DFT results

- GaEr3O (No. 221): GGA-PBEsol average DOS within approximately ±0.2 eV of the Fermi level 2.442 states/eV per atom, degree of spin polarisation around E_F -92.72 %, maximum local spin moment 2.405 Bohr magnetons
- FeRbI3 (No. 194), collinear uudd ordering: r²SCAN magnetization M 0.0 μB per atom
- Sn2CuNiPd4 (No. 47), sheared by +4.5% between the [010] and [001] axes: r²SCAN wavenumber of the lowest-lying optical phonon at the Brillouin zone centre (negative if imaginary) 81.37 cm-1
- Au2CuAg2 (No. 107): vdW-DF-C09 (remark: doubtful) average DOS within approximately ±0.2 eV of the Fermi level 0.255 states/eV per atom
- Ge5Si4C (Imm2), -1.5% biaxial strain in the (001) plane: r²SCAN first-shell Ge bond distance (max.) 2.389 Å, relative change in the (001) interplanar spacing 1.090 %
- Ti5ZnGe2 (I4/mmm): r²SCAN formation energy -0.3 eV/atom
- yttrium bromide (No. 176): r²SCAN (remark: doubtful: it relaxed to a cell whose proportions differ from the given one's by over 8%) elastic stiffness constant C44 12.07 GPa
- Sn2RuNiLa (No. 129): LDA (remark: doubtful: it includes the strain energy of another functional's geometry) formation energy -0.5 eV/atom
- W2TiTa (No. 221): GGA-PBEsol calculated band gap 0.0 eV
- Sn2NiMgO6 (No. 146): r²SCAN V/N 11 Å3/atom
- OsKBr6 (No. 166), under 1 GPa: GGA-PBEsol maximum local spin moment 1.735 Bohr magnetons
- Ru2AgCu3 (Amm2), +3% uniaxial strain along [001]: HSE06 V/N 14 Å3/atom
- TaPd (P4/mmm): HSE12s wavenumber of the lowest-lying optical phonon at the Brillouin zone centre (negative if imaginary) 124.1 cm-1
- Co6Mn5Ge (No. 71), -2% uniaxial strain parallel to [001]: PBEsol+DMFT maximum PM-phase persistent d-shell moment 3.222 Bohr magnetons, instantaneous d-shell moment (maximum over sites) 3.452 Bohr magnetons
- NbSbO5 (P4/nmm): r²SCAN K_0 101 GPa
- rock-salt LaN (Fm-3m): r²SCAN V/N 19 Å3/atom; vs experiment: volume = 18.30 Å³/atom (diffraction)